Computed values

PBEsol+D3(BJ) gives monoclinic HgTl2PbBr4 (C2/m) an effective mass of electrons of 0.32 mₑ.
PET-MAD-S 1.6 (machine-learned potential) predicts that trigonal Pb5SnTe6 (P-3m1) has a polycrystalline shear modulus in the Voigt-Reuss-Hill approximation of 20.34 GPa, an E_Hill of 51.87 GPa, a single-crystal elastic constant C11 of 64.83 GPa, a single-crystal elastic constant C12 of 18.46 GPa, a single-crystal elastic constant C13 of 31.82 GPa and a single-crystal elastic constant C33 of 52.17 GPa.
Measurements on AlAs (F-43m) find a formation enthalpy of -27.8 kcal/mol (298 K). PET-OMAD-S (machine-learned potential) predicts that NiAs-type aluminum arsenide (P6_3/mmc) has an E_form of -0.26 eV per atom.
PET-OMat-S (machine-learned potential) predicts that tetragonal BaSrTi2N4 (I-4) has a mixing enthalpy with respect to I-42d BaTiN2 and I-42d SrTiN2 of 13.01 meV per atom.
hybrid DFT (HSE06) gives orthorhombic ZrPtGeSi (Pmn2_1) an atomic volume of 16.8 Å3/atom.
DFT (PBEsol) gives orthorhombic KTlInTaSe4 (I222) a calculated band-gap energy of 1.63 eV.
DFT (r2SCAN) predicts that cubic perovskite cesium cadmium chloride has an effective mass of electrons of 0.27 mₑ.
Experimentally, unstrained V2O5 (Pmmn) has a volume of 12.91 Å³/atom (diffraction). HSE06+D3(BJ) gives V2O5 (P-1) (+1% uniaxial strain along [100]) an atomic volume of 12.9 Å3/atom.
DFT (PBEsol) gives tetragonal YCuOTe (P4/nmm) a single-crystal elastic constant C33 of 106.5 GPa, a single-crystal elastic constant C44 of 23.75 GPa, a Poisson's ratio (Voigt–Reuss–Hill average) of 0.317, a polycrystalline longitudinal elastic wave velocity vl of 4.365 km s⁻¹, a shear sound speed (polycrystalline) of 2.258 km s⁻¹ and a Debye temperature ΘD from the average sound velocity of 287.1 K.
LDA (VWN) predicts that orthorhombic BiF3 (bismuth trifluoride) (Cmcm) has a calculated lowest direct bandgap of 4.876 eV.
MS2 predicts that rhombohedral LaPdNiZn (R3m) has a density of electronic states g(E) within roughly 0.2 eV on either side of the Fermi level of 0.494 states/eV per atom and an average vF of 4.344 10⁵ m/s.
SCAN+rVV10 gives tetragonal CaAuGaAl2 (I4mm) an atomic volume of 19.3 Å3/atom.